When Al2VO4 (C2/m) is calculated with r2SCAN+U, the calculated smallest direct gap is 1.12 eV.
When Ag3ScZrTe5 (C2/m) is calculated with r2SCAN+rVV10, the calculated smallest direct gap is 0.25 eV.
We ran HSE06 on MgGaZrN3 (R3m) and found that its calculated smallest direct gap is 3.11 eV and its calculated fundamental gap including spin–orbit effects is 2.59 eV.
We ran HSE06 on Cs7LiGe8 (Pa-3) and found that its calculated smallest direct gap is 1.80 eV.
We ran HSE06 on TlFeO2 (P21) and found that its calculated smallest direct gap is 3.45 eV.
When PbBi2MgO8 (P-421m) is calculated with HSE06, the calculated smallest direct gap is 0.68 eV.
We ran HSE06 on Sr2LaTaO6 (P1) and found that its calculated smallest direct gap is 5.55 eV and its calculated fundamental gap including spin–orbit effects is 5.32 eV.
We ran HSE06 on CuZnGaSe2S (C222) and found that its calculated smallest direct gap is 1.65 eV, its mass density is 5.04 g/cm³ and its energy above the lowest-energy combination of other phases is 16 meV/atom.
We ran HSE06 on Re4Sb2Se11 (P1) and found that its calculated smallest direct gap is 1.27 eV and its calculated fundamental gap including spin–orbit effects is 1.12 eV.
We ran HSE06 on Be2TiO4 (C2/c) and found that its calculated smallest direct gap is 4.46 eV.
We ran r2SCAN on Sr5VSb4 (P1) and found that its calculated smallest direct gap is 0.33 eV.
When thorite (ThSiO4) is calculated with PBE0, the calculated smallest direct gap is 7.85 eV, the calculated fundamental gap including spin–orbit effects is 7.73 eV, the mass density is 6.69 g/cm³ and the energy above the lowest-energy combination of other phases is -17 meV/atom. As measured, ThSiO4 (I41/amd) has a density of 6.63 g/cm³ (α, zircon type (thorite), grown from tungstate melt).
We ran HSE06+D3 on C20H18O2N4 (P-1) and found that its calculated smallest direct gap is 1.33 eV, its mass density is 1.33 g/cm³ and its energy above the lowest-energy combination of other phases is 389 meV/atom.
We ran HSEsol on InI (Cmcm) and found that its calculated smallest direct gap is 1.48 eV, its mass density is 5.69 g/cm³ and its energy above the lowest-energy combination of other phases is -56 meV/atom. Experimentally, InI (Cmcm) has a density of 5.32 g/cm³ (orthorhombic, 298 K).
When BeSc2GaZrN5 (P3m1) is calculated with HSE06, the calculated smallest direct gap is 2.89 eV and the calculated fundamental gap including spin–orbit effects is 1.86 eV.
When CuFeO(AsO4) (C2/c) is calculated with HSE06, the calculated smallest direct gap is 3.39 eV and the calculated fundamental gap including spin–orbit effects is 3.36 eV.
When Li2BeF4 (Pnma) is calculated with HSE06, the calculated smallest direct gap is 11.05 eV.
When RbSrSnNbO6 (F-43m) is calculated with HSE06, the calculated smallest direct gap is 4.96 eV and the calculated fundamental gap including spin–orbit effects is 4.92 eV.
We ran r2SCAN on Fe2Al2Si3 (P1) and found that its calculated smallest direct gap is 0.38 eV.
We ran HSE06 on beta-Li3PO4 (Pmn21) and found that its calculated smallest direct gap is 8.13 eV. In the lab, Li3PO4 (Pnma) shows an optical gap of 8.37 eV (single crystal, 78 K, optical absorption edge at K = 100 cm-1).
We ran HSE06 on LiCa2CuSeS2 (R3m) and found that its calculated smallest direct gap is 3.02 eV.
When AcAlO3 (Pm-3m) is calculated with HSE06, the calculated smallest direct gap is 5.59 eV.
We ran HSE06 on La2CuTiO6 (P2/c) and found that its calculated smallest direct gap is 2.65 eV, its mass density is 6.12 g/cm³ and its energy above the lowest-energy combination of other phases is 97 meV/atom.
When SrMnWO6 (P21/m) is calculated with r2SCAN+U, the calculated smallest direct gap is 2.07 eV.